First-principles data

compound  space group  functional  remark  result  experiment
orthorhombic CdCs$_{2}$Ge$_{3}$Se$_{8}$  P2$_{1}$2$_{1}$2$_{1}$, #19  r2SCAN+D4  -  lattice constant a 7.754 Å; b-axis lattice constant 12.812 Å; lattice parameter c 17.900 Å  a = 7.705, b = 12.682, c = 17.821 Å (293 K, diffraction, on the paper's own axes)
anti-CdI2-type tantalum hemicarbide  -  r²SCAN  -  lattice constant a 3.110 Å; lattice parameter c 4.943 Å  a = 3.105, c = 4.944 Å (hcp)
orthorhombic zirconium triiodide  Pmmn, #59  PBE  -  lattice constant a 6.681 Å; b-axis lattice constant 14.124 Å; lattice parameter c 8.194 Å  a = 6.679, b = 12.594, c = 7.292 Å (293 K, diffraction, on the paper's own axes)
alpha-indium(I) chloride  P2$_{1}$3, #198  RPBE  it relaxed far from the starting structure  lattice constant a 14.334 Å  a = 12.368 Å (cubic)
orthorhombic Rb$_{4}$GeP$_{4}$Se$_{12}$  Pca2$_{1}$, #29  r2SCAN+D3  -  lattice constant a 14.131 Å; b-axis lattice constant 7.313 Å; lattice parameter c 24.303 Å  a = 14.188, b = 7.357, c = 24.291 Å (293 K, diffraction, on the paper's own axes)
BaLa2In2Se7  Pbam  BEEF-vdW  -  lattice constant a 12.375 Å; b-axis lattice constant 13.187 Å; lattice parameter c 4.257 Å  -
cristobalite-like boron phosphate  -  r2SCAN0  -  lattice constant a 4.338 Å; lattice parameter c 6.632 Å  a = 4.34, c = 6.65 Å (tetragonal, grown by chemical transport)
C14 zirconium dialuminide  P6$_{3}$/mmc, #194  r²SCAN  -  lattice constant a 5.283 Å; lattice parameter c 8.728 Å  a = 5.271, c = 8.758 Å (C14)
Aurivillius-phase strontium bismuth niobate  Cmc2$_{1}$, #36  RPBE  -  lattice constant a 25.666 Å; b-axis lattice constant 5.720 Å; lattice parameter c 5.809 Å  a = 25, b = 5.506, c = 5.506 Å (diffraction, on the paper's own axes)
AlB2-type lutetium diboride  -  LAK  -  lattice constant a 3.249 Å; lattice parameter c 3.726 Å  a = 3.246, c = 3.704 Å (hexagonal)
double perovskite tricalcium tungstate  -  AM05  -  lattice constant a 5.512 Å; b-axis lattice constant 5.800 Å; lattice parameter c 9.681 Å; lattice angle β 124.47 deg  a = 5.54, b = 5.79 Å (powder XRD, on the paper's own axes)
tetragonal thorium oxyselenide  P4/nmm, #129  LAK  -  lattice constant a 4.074 Å; lattice parameter c 7.210 Å  a = 4.04, c = 7.02 Å (PbFCl type)
PbCl2-type stannous chloride  -  r2SCAN+rVV10  -  lattice constant a 7.828 Å; b-axis lattice constant 4.315 Å; lattice parameter c 9.305 Å  a = 7.793, b = 4.43, c = 9.207 Å (diffraction, on the paper's own axes)
antifluorite sodium selenide  Fm$\bar{3}$m, #225  PBEsol  -  lattice constant a 6.773 Å  a = 6.82 Å (CaF2 type)
cubic diamond (carbon)  -  vdW-DF3-opt2  -  lattice constant a 3.563 Å  a = 3.566 Å (diamond)
rutile-type nickel fluoride  -  vdW-DF2  -  lattice constant a 4.774 Å; lattice parameter c 3.164 Å  a = 4.65, c = 3.084 Å (diffraction)